Within DFT (r2SCAN), Li4AgF5 in #166 is found to have a formation energy of -2.75 eV per atom.
LiSrSb in Pnma was studied in r2SCAN+rVV10, where its formation energy equals -1.14 eV per atom.
Cu2Al2Te3Se in #5 was studied in r2SCAN+rVV10, where its formation energy equals -0.47 eV per atom.
Within DFT (r2SCAN), holmium oxytelluride in #139 is found to have a formation energy of -3.29 eV per atom.
Within r2SCAN+rVV10, SrMg2P2 in P-3m1 is found to have a formation energy of -1.16 eV per atom.
Within r2SCAN+rVV10, AgHg2AlTe4 in I-4 is found to have a formation energy of -0.27 eV per atom.
Cu4ZrSe4 in P-43m was studied in DFT (r2SCAN), where its formation energy equals -0.59 eV per atom.
Ca2PbSnTe4 in R-3m was studied in DFT (r2SCAN), where its formation energy equals -1.12 eV per atom.
B2 CoBe was studied in revTPSS, where its formation energy equals -0.29 eV per atom.
Within r2SCAN+U, Sr4Fe3O10 in #139 is found to have a formation energy of -2.36 eV per atom.
CoC6H2O4N2·4H2O in #2 was studied in r2SCAN+rVV10, where its formation energy equals -0.77 eV per atom.
As measured, IrGa (Pm-3m) has a formation enthalpy of -86.6 kJ/mol, or -0.4488 eV/atom (298 K, direct synthesis calorimetry). CsCl-type IrGa was studied in DFT (r2SCAN), where its formation energy equals -0.43 eV per atom.
Within r2SCAN+U, CsNi2F6 in Fd-3m is found to have a formation energy of -2.37 eV per atom.
CuGePSe in R3m was studied in DFT (r2SCAN), where its formation energy equals -0.20 eV per atom.
Within DFT (r2SCAN), ErSi in Cmcm is found to have a formation energy of -0.90 eV per atom.
LaMn4Si2 in #65 (nonmagnetic calculation) was studied in DFT (r2SCAN), where its formation energy equals -0.17 eV per atom.
Zr6Co23 in #225 was studied in DFT (r2SCAN), where its formation energy equals -0.20 eV per atom.
Within r2SCAN+rVV10, MgCd3Te4 in #38 is found to have a formation energy of -0.64 eV per atom.
Fe2Cd in Fd-3m was studied in DFT (r2SCAN), where its formation energy equals 0.25 eV per atom.
Within DFT (r2SCAN), CrRh4 in I4/m is found to have a formation energy of -0.09 eV per atom.
Within DFT (r2SCAN), HfZn3Ga3 in #166 is found to have a formation energy of -0.19 eV per atom.
Within r2SCAN+rVV10, La3GeI3 in I4132 is found to have a formation energy of -1.51 eV per atom.
Experimentally, V3Ge (Pm-3n) has a formation enthalpy of -141.2 kJ/mol (cubic, 298 K). A15 V3Ge in Pm-3n was studied in DFT (r2SCAN), where its formation energy equals -0.38 eV per atom.
Within DFT (r2SCAN), SrNiSi3 in #107 is found to have a formation energy of -0.45 eV per atom.